First-principles data

Q: What does HSE06 give for CoPt3 (space group C2/m) (+1.2% biaxial strain parallel to (001)) (remark: without LO-TO splitting)?
A: The highest zone-center phonon frequency is 210 cm⁻¹.

Task: estimate the HSE06 result for CdPb2Se4Sn (space group R-3m).
Answer: lattice constant a 4.254 Å, lattice constant c 41.61 Å, density 7.343 g/cm³ and mean distance to the nearest neighbour 2.975 Å

Task: estimate the r²SCAN result for Bi2GeO5 (space group Cmc21) (+2% biaxial strain parallel to (001)).
Answer: lattice constant a 16.04 Å, lattice constant b 5.629 Å, lattice constant c 5.364 Å, density 7.826 g/cm³, mean distance to the nearest neighbour 1.957 Å and shortest distance from O to its first shell of neighbours 1.740 Å
Experiment gives Bi2GeO5 (Cmc21) a = 15.667, b = 5.493, c = 5.376 Å (diffraction, on the paper's own axes).

Q: What does WC give for LiS2Y (space group P-3m1)?
A: The computed band gap is 1.77 eV.

Q: What does rev-vdW-DF2 give for Al2GaP3 (space group R3) (remark: doubtful: it includes the strain energy of another functional's geometry)?
A: The formation energy is -0.57 eV per atom.

Task: estimate the r²SCAN result for AlNb3Ru4 (space group I4/mmm).
Answer: volume 15.1 Å³ per atom

Task: estimate the PBEsol result for Be2S5Te2Zn5 (space group R3m).
Answer: computed smallest direct gap 0.266 eV

Task: estimate the PET-OMat-S (machine-learned potential) result for Mg2N2Zn (space group C2/m).
Answer: shear modulus (Hill average) 42.27 GPa, Young's modulus (Hill average) 109.5 GPa, Poisson's ratio (Hill average) 0.295, longitudinal speed of sound in a polycrystal 6.482 km/s, transverse speed of sound in a polycrystal 3.497 km/s and elastic Debye temperature 486.3 K

Q: What does rVV10 give for PbSe2Sn (space group Cm)?
A: The volume is 30.3 Å³ per atom.

Q: What does PBEsol give for InGa4As2Sb3 (space group Imm2) (+1% biaxial strain in the (001) plane)?
A: The volume is 27.5 Å³ per atom.

Task: estimate the optB88-vdW result for CdS2Zn (space group Cm).
Answer: formation energy -0.84 eV per atom

Task: estimate the N12-SX result for CdHgSSe (space group P63mc) (at the lattice parameters of HgZnSSe).
Answer: computed band gap 0.99 eV

Q: What does PET-OMAD-S (machine-learned potential) give for Ca4PbTe5 (space group I4/mmm) (+1.8% shear strain between [100] and [001])?
A: The energy relative to the unstrained cell is 0.508 meV/atom and the shear stress is 0.283 GPa.

Task: estimate the r²SCAN result for Mg2RuSc2 (space group I4/mmm) (remark: without LO-TO splitting).
Answer: highest zone-center phonon frequency 301 cm⁻¹

Task: estimate the rVV10 result for ClISn (space group C2/m) (remark: doubtful: it relaxed to a cell whose proportions differ from the given one's by over 8%).
Answer: highest zone-centre vibration of the computed cell 187.8 cm⁻¹

Q: What does PBEsol give for LiPbRuTa (space group F-43m)?
A: The bulk modulus is 162 GPa.

Q: What does HSE06 give for graphite (C) (space group P63/mmc) ([11-20]–[0001] shear strain: +3.6%)?
A: The computed band gap is 0.00 eV.
Experimentally, unstrained C (graphite, P63/mmc) has a band gap of 0.0 eV (0 K).

Task: estimate the LDA result for NiBi2 (space group C2/m).
Answer: density of states within about 0.2 eV of the Fermi level 0.480 states/eV per atom

Task: estimate the r2SCAN+D3(BJ)-ATM+SOC result for Hg2Rh3Sb (space group P-3m1).
Answer: volume 16.7 Å³ per atom

Q: What does PET-OMAD-S (machine-learned potential) give for scheelite-type BaO4W (space group I41/a)?
A: The elastic constant C44 is 26.13 GPa, the Poisson's ratio (Hill average) is 0.321, the longitudinal speed of sound in a polycrystal is 3.796 km/s, the transverse speed of sound in a polycrystal is 1.950 km/s and the elastic Debye temperature is 255.2 K.

Q: What does WC give for Al2CuIr (space group P4/mmm)?
A: The density of states within about 0.2 eV of the Fermi level is 0.272 states/eV per atom and the mean Fermi velocity is 6.909 10⁵ m/s.

Q: What does M08-HX give for AsGa5Sb4 (space group Cm)?
A: The computed band gap is 3.03 eV.
As measured, GaAs0.2Sb0.8 (alloy, F-43m) has a band gap of 0.68 eV (polycrystal, 300 K, optical).

Q: What does r²SCAN give for NbPt3Ru6Ta2 (space group C2/m) (at p = 8 GPa)?
A: The lattice constant a is 9.391 Å, the lattice constant b is 5.497 Å, the lattice constant c is 6.689 Å, the density is 15.84 g/cm³, the mean distance to the nearest neighbour is 2.719 Å and the shortest distance from Nb to its first shell of neighbours is 2.720 Å.

Q: What does DSH give for Sc3Al3N2O6 (space group C2/m)?
A: The computed band gap is 5.12 eV.